* hexagonal AgZr2C in No. 194, +1% biaxial strain in the (0001) plane: PBEsol volume 17 Å³/atom
* rock-salt InAs, +1.6% uniaxial strain along [110]: PBEsol volume 23 Å³/atom; vs observed: unstrained InAs (F-43m): volume = 27.79 Å³/atom (diffraction)
* SbYS3 in R3c, at 0.5 GPa: MACE-MPA-0 (machine-learned potential) volume 28 Å³/atom
* HoB2 in P6/mmm, -1% biaxial strain in the (0001) plane: PBE+U volume 12 Å³/atom; vs observed: unstrained HoB2 (P6/mmm): volume = 11.85 Å³/atom (diffraction)
* trigonal Co2V in No. 164: PBEsol volume 11 Å³/atom
* wurtzite SiGe in P63mc, +3% biaxial strain in the (0001) plane: revPBE volume 24 Å³/atom
* tetragonal TiZrBa2O6 in No. 123, -2% uniaxial strain along [110]: rigid-ion Morse (force field) volume 14 Å³/atom
* rhombohedral WHfCSi in No. 160, +0.8% biaxial strain in the (0001) plane: PET-MAD-S 1.6 (machine-learned potential) volume 14 Å³/atom
* orthorhombic ZrAl2PbO6 in No. 44, -1.5% biaxial strain in the (010) plane: SevenNet-l3i5 (machine-learned potential) volume 11 Å³/atom
* tetragonal RuTiLa2O6 in No. 123: SevenNet-l3i5 (machine-learned potential) volume 13 Å³/atom
* orthorhombic TiZrO4 in No. 65: MACE-MPA-0 (machine-learned potential) volume 12 Å³/atom
* rhombohedral CoFe2Mn in No. 166, -1% uniaxial strain along [11-20]: MEAM (force field) volume 12 Å³/atom
* hexagonal BiTeF in No. 186: r2SCAN+D3(BJ) volume 27 Å³/atom
* rhombohedral Al2BiYO6 in No. 155: MACE-MPA-0 (machine-learned potential) volume 11 Å³/atom
* fluorite-type CoSi2, -1% uniaxial strain along [111]: PBE volume 13 Å³/atom; vs observed: unstrained CoSi2 (Fm-3m): volume = 12.87 Å³/atom (diffraction)
* hexagonal Hg in No. 191, +0.8% uniaxial strain along [0001]: PBE volume 30 Å³/atom; vs observed: unstrained Hg (P21/c): volume = 45.13 Å³/atom (diffraction)
* tetragonal TaAlSr2O6 in No. 123: PET-OMat-S (machine-learned potential) volume 12 Å³/atom
* CdZn3SSe3 in R3m, +2% uniaxial strain along [1-100]: LDA volume 22 Å³/atom
* tetragonal NiCo4Fe5 in No. 123: MACE-MPA-0 (machine-learned potential) volume 12 Å³/atom
* rhombohedral FeCr3In4O8 in No. 166: PBE+U volume 13 Å³/atom
* hexagonal Al3Hf3C5 in No. 194, +1% biaxial strain in the (0001) plane: PET-OMAD-S (machine-learned potential) volume 12 Å³/atom
* monoclinic HgCd3Mg2Te6 in No. 8, +1% biaxial strain in the (100) plane: PBE volume 36 Å³/atom
* CaGaAl2As in P3m1, -3% uniaxial strain along [0001]: PET-OMAD-S (machine-learned potential) volume 21 Å³/atom
* rhombohedral Pb2SeTe in No. 166: PET-OMat-S (machine-learned potential) volume 33 Å³/atom
* tetragonal Ge2SeTe in No. 123, at 0.5 GPa: PBEsol volume 23 Å³/atom
* orthorhombic GeSiO4 in No. 65, +2% biaxial strain in the (001) plane: PET-OMat-S+D3(BJ) (machine-learned potential) volume 9 Å³/atom
* trigonal PbTi2CN2 in No. 156: MACE-MPA-0 (machine-learned potential) volume 13 Å³/atom
* PbBi2Te4 in I-4m2, at 3 GPa: PET-MAD-S 1.6 (machine-learned potential) volume 34 Å³/atom
* monoclinic Ta2ZrC3 in No. 11, -1% uniaxial strain along [001]: r2SCAN volume 12 Å³/atom
* ε-InSe in No. 187, -2% biaxial strain in the (0001) plane: PBE+D3(BJ) volume 28 Å³/atom
* antiperovskite PbCa3O in No. 221, +1% uniaxial strain along [110]: AM05 volume 23 Å³/atom; vs observed: unstrained PbCa3O (Pm-3m): volume = 22.77 Å³/atom (diffraction)
* rhombohedral NiRuSi4 in No. 166: SevenNet-l3i5 (machine-learned potential) volume 14 Å³/atom